As measured, SbSBr (Pnma) has a = 8.178, b = 3.934, c = 9.7 Å (diffraction, on the paper's own axes). With PBE+D3(BJ), we obtain for antimony sulfide bromide (Pnma, no. 62) a length of lattice vector a of 8.178 Å, a b-axis lattice constant of 3.930 Å and a c of 9.730 Å.

Calculations on a substitutional Zr impurity in bcc elemental tantalum (1 in 32) with PBE yield a length of lattice vector a of 3.324 Å, an average of the 8 shortest interatomic distances from the doping site of 2.922 Å and a ΔV/V (per-atom volumes) of 0.613 %.

With r²SCAN, we obtain for a Sb atom occupying a Ge lattice site in A15 triniobium germanide (1 in 8) a length of lattice vector a of 5.162 Å, an average of the 12 shortest interatomic distances from the doping site of 2.940 Å and a ΔV/V (per-atom volumes) of 1.067 %.

With PBEsol, we obtain for ordered Zr0.5Ti0.5H (Pmmm, no. 47) a length of lattice vector a of 3.025 Å, a b-axis lattice constant of 3.105 Å and a c of 4.770 Å.

With PBE+D3(BJ), we obtain for a C atom occupying a N lattice site in GaBNP (P-6m2, no. 187) (1 in 9) a length of lattice vector a of 3.210 Å, a c of 6.689 Å, an average of the 3 shortest interatomic distances from the doping site of 1.902 Å and a ΔV/V (per-atom volumes) of 0.139 %.

When WO3 (Pm-3m) is measured, a = 3.772 Å (powder). When WO3 (P21/c) is measured, the density is 7.16 g/cm³. Calculations on tungstia (Pm-3m, no. 221) with PBEsol yield a length of lattice vector a of 3.808 Å, a mass density of 6.970 g/cc, a mean distance to the closest neighbouring atom of 1.904 Å and an average distance from W to its 6 nearest neighbors of 1.904 Å.

Calculations on a Zn atom occupying an Al lattice site in ordered Ga0.75Al0.25P0.5As0.5 (P1, no. 1) (1 in 4) with r²SCAN yield a length of lattice vector a of 3.931 Å, a b-axis lattice constant of 6.809 Å, a c of 6.799 Å, an average of the 4 shortest interatomic distances from the doping site of 2.384 Å and a ΔV/V (per-atom volumes) of -0.290 %.

With r²SCAN, we obtain for LaLuF6 (P2/m, no. 10) a length of lattice vector a of 4.482 Å, a b-axis lattice constant of 4.029 Å and a c of 6.987 Å.

Calculations on ordered Sn0.25Si0.75 (C2/m, no. 12) with r²SCAN yield a length of lattice vector a of 8.070 Å, a b-axis lattice constant of 8.103 Å, a c of 6.955 Å, a mass density of 3.620 g/cc, a mean distance to the closest neighbouring atom of 2.411 Å and a β (conventional cell) of 125.0 deg.

Calculations on a C atom occupying a Se lattice site in Bi2Se (I41/amd, no. 141) (1 in 8) with PBEsol yield a length of lattice vector a of 8.113 Å, a c of 5.519 Å, an average of the 4 shortest interatomic distances from the doping site of 2.338 Å and a ΔV/V (per-atom volumes) of -3.197 %.

With PBE+D3(BJ), we obtain for LiCuBr2 (P-4m2, no. 115) a length of lattice vector a of 4.127 Å, a c of 5.140 Å, a mass density of 4.368 g/cc, a mean distance to the closest neighbouring atom of 2.483 Å and a mean interlayer spacing ⟨d⟩ of 5.140 Å.

Calculations on a La atom occupying a Zr lattice site in Zr2TiSe6 (C2/m, no. 12) (1 in 6) with r2SCAN+D3(BJ) yield a length of lattice vector a of 13.72 Å, a b-axis lattice constant of 3.785 Å, a c of 8.896 Å, an average of the 6 shortest interatomic distances from the doping site of 2.910 Å and a ΔV/V (per-atom volumes) of 2.514 %.